Calculated properties

Ta₄S₃Se₅ (space group Pm), (001) plane strained biaxially by -0.5%
functional: PBE+D3(BJ)
longest S–X distance (X = first-shell neighbor): 2.474 angstrom
relative change in the (001) interplanar spacing: 0.153 %

La2HfN2S2 (space group P-6m2)
functional: DFT-PBEsol
remark: doubtful: the gap is so narrow that the bands may be crossed or inverted
computed bandgap: 0.08 eV

Ti₂CoCu (space group P4mm)
functional: AM05
formation enthalpy: -0.13 eV per atom

MgB2ZrO6 (space group R-3), -1.5% biaxial strain in the (0001) plane
functional: DFT-PBEsol
hole effective mass mh* harmonically averaged over directions: 2.286 mₑ
energy relative to the unstrained structure: 4.989 meV atom⁻¹
average in-plane stress (tensile positive): -5.157 GPa

Rh
functional: PBE+rVV10L
near-Fermi-level density of states (DOS, window half-width ≈ 0.2 eV): 1.331 states/eV per atom
average vF: 5.987 10⁵ m/s
Hill shear modulus: 161.4 GPa
Young's modulus E in the Hill approximation: 403.7 GPa
C11: 431.2 GPa
C12: 189.9 GPa
experiment: shear modulus 150 GPa (298 K), Young's modulus 386 GPa (fcc), C11 412.6 GPa (single crystal, 300 K), C12 194 GPa (single crystal)

SnPbSi₂O₈ (space group Imm2), lattice parameters set to SnGeSi₂O₈ values
functional: HSE06@PBE
computed bandgap: 4.53 eV

ZrTiO4 (space group I41/amd)
functional: DFT-PBE
atomic volume: 12.6 Å^3/atom

In₈GeSiO₁₆ (space group P1̄), at p = 6 GPa
functional: DFT-PBEsol
atomic volume: 12.3 Å^3/atom

MoIrAgCu (space group P3m1)
functional: MACE-MPA-0 (machine-learned potential)
remark: without LO-TO splitting
highest phonon wavenumber at q = 0 (without LO–TO splitting): 197 cm^-1

GeAsSe, 2D sheet
functional: DFT (LDA)
ionization potential: 5.86 eV

Hf₂ZrMoO₈ (space group Amm2)
functional: PET-OMat-S (machine-learned potential)
atomic volume: 11.0 Å^3/atom

Cu5FeSe6 (space group P3m1), -3% biaxial strain in the (0001) plane
functional: DFT-PBEsol
relative change in the (0001) interplanar spacing: 3.533 %

rock-salt LaSb
functional: RPBE
atomic volume: 36.0 Å^3/atom
experiment: volume 34.17 Å³/atom (diffraction)

W2NbMoGe2Si6 (space group Pm)
functional: PET-MAD-S 1.6 (machine-learned potential)
atomic volume: 14.0 Å^3/atom

MnGa₂Se₄ (space group I4̄2m), (001) plane strained biaxially by -2.4%
functional: DFT (LDA)
largest single-site spin moment (m_max): 4.571 μ_B
experiment: unstrained MnGa2Se4 (I-4): ordered moment 4.8 μB (for Mn, neutron powder diffraction at 4.2 and 3 K)

chalcopyrite AgInTe₂
functional: DFT-PBEsol
formation enthalpy: -0.22 eV per atom
experiment: formation enthalpy -115 kJ/mol, or -0.298 eV per atom (at 298 K, by electromotive force measurements)